{"formula": "MgPt3", "sg": "Pm-3m", "case": "(111) surface, 6.8 Å film", "xc": "SCAN+rVV10", "remark": "doubtful: it includes the strain energy of another functional's geometry", "γ_surf [J/m2]": 2.03}
{"formula": "rhombohedral Sr2TeBr2", "sg": "R-3m", "case": "isolated sheet, 3 ML", "xc": "r²SCAN", "CBM depth below vacuum [eV]": 2.81}
{"formula": "monoclinic lanthanum copper oxide La2Cu2O5", "sg": "C2/m", "xc": "HSE", "electronic density of states near the Fermi level (within about 0.2 eV) [states/eV per atom]": 0.149}
{"formula": "tetragonal FePtPdNi intermetallic", "sg": "I-4m2", "case": "(100)-oriented surface, 5.7 Å thin film", "xc": "HSE", "work function [eV]": 4.61}
{"formula": "tetragonal cesium indium fluoride Cs2InF5", "sg": "P4/mmm", "case": "point defect V_In (q = 0), periodic cell with 32 atoms", "xc": "DFT-LDA", "M_tot per cell [μB]": 3, "largest single-site spin moment (m_max) [μB]": 0.460}
{"formula": "monoclinic ordered HfS0.5Se1.5", "sg": "P21/m", "xc": "OFR2", "calculated band gap [eV]": 0.75, "measured": "HfS0.5Se1.5 (alloy, P-3m1): band gap = 1.35 eV (300 K, optical absorption edge)"}
{"formula": "monoclinic lanthanum yttrium copper oxide La2YCu3O6", "sg": "C2/m", "xc": "DFT-LDA", "remark": "doubtful", "electron effective mass [m_e]": 0.64}
{"formula": "tetragonal Sr2Zn7In intermetallic", "sg": "P-4m2", "case": "point defect V_Zn (q = 0) (site 1 of 5), 30-site supercell, all Δμ = 0 relative to the elemental phases", "xc": "HSE", "remark": "doubtful: it includes the strain energy of another functional's geometry", "energy of formation [eV]": 0.83}